DFT results

tetragonal VAgGa in No. 129 by DFT (r2SCAN) => average volume per atom 15.3 A^3/atom
triclinic CaPb3Zr4O12 in No. 1 by DFT (r2SCAN) => average volume per atom 14.1 A^3/atom
orthorhombic RbYbSiS4 in No. 19 by r²SCAN+rVV10 => average volume per atom 25.0 A^3/atom
K2CmF6 in Immm by DFT (r2SCAN) => average volume per atom 16.7 A^3/atom
monoclinic Rb2Ac2PaS6 in No. 12 by r²SCAN+rVV10 => average volume per atom 33.8 A^3/atom
monoclinic La5Rh2Au5 in No. 12 by DFT (r2SCAN) => average volume per atom 25.4 A^3/atom
tetragonal Sr2Au4In3Al in No. 115 by DFT (r2SCAN) => average volume per atom 24.2 A^3/atom
orthorhombic BaIr4Ge6 in No. 42 by DFT (r2SCAN) => average volume per atom 18.6 A^3/atom
orthorhombic La5Pd2Ge2 in No. 64 by DFT (r2SCAN) => average volume per atom 27.8 A^3/atom
orthorhombic V6Cr5Co in No. 71 by DFT (r2SCAN) => average volume per atom 12.5 A^3/atom
triclinic C10H8Cu3I3N2S in No. 2 by r²SCAN+rVV10 => average volume per atom 13.9 A^3/atom
monoclinic FePdTe4 in No. 10 by r²SCAN+rVV10 => average volume per atom 24.6 A^3/atom
monoclinic Cs2TeF7 in No. 15 by DFT (r2SCAN) => average volume per atom 19.2 A^3/atom
tetragonal Na2PbCdTe4 in No. 82 by r²SCAN+rVV10 => average volume per atom 37.9 A^3/atom
gibbsite Al(OH)3 in P21/c by r²SCAN+rVV10 => average volume per atom 7.1 A^3/atom; vs measured: volume = 7.64 Å³/atom (diffraction)
monoclinic NaLiCoO3 in No. 15 by r²SCAN+U => average volume per atom 10.3 A^3/atom
Ni2FeGe in F-43m by DFT (r2SCAN) => average volume per atom 11.5 A^3/atom
tetragonal Ce3BiO4 in No. 123 by r²SCAN+U => average volume per atom 19.4 A^3/atom
LaRhSb2 in P4/nmm by r²SCAN+rVV10 => average volume per atom 25.0 A^3/atom
Y2NiIr2 in Immm by DFT (r2SCAN) => average volume per atom 19.1 A^3/atom
tetragonal Cs2AuH5 in No. 107 by DFT (r2SCAN) => average volume per atom 23.2 A^3/atom
tetragonal BaLaMnO4 in No. 107 by r²SCAN+U => average volume per atom 14.4 A^3/atom
BaZn4Sn12 in Im-3 by DFT (r2SCAN) => average volume per atom 26.5 A^3/atom
cubic Ba2PbPuO6 in No. 225 by r²SCAN+U => average volume per atom 16.5 A^3/atom
hexagonal Zr6BSb2 in No. 189 by DFT (r2SCAN) => average volume per atom 20.6 A^3/atom
tetragonal Y2ScMgN in No. 123 by DFT (r2SCAN) => average volume per atom 21.6 A^3/atom
cubic La3Ru4Ge4 in No. 217 by DFT (r2SCAN) => average volume per atom 20.5 A^3/atom
Mn2O3F in Imma by r²SCAN+U => average volume per atom 10.0 A^3/atom
CaLaIn in P3m1 by DFT (r2SCAN) => average volume per atom 32.5 A^3/atom
monoclinic CuPtWO6 in No. 7 by DFT (r2SCAN) => average volume per atom 10.9 A^3/atom
tetragonal Hf3Fe2Ir in No. 123 by DFT (r2SCAN) => average volume per atom 16.2 A^3/atom
orthorhombic CsIn7S9 in No. 59 by r²SCAN+rVV10 => average volume per atom 25.7 A^3/atom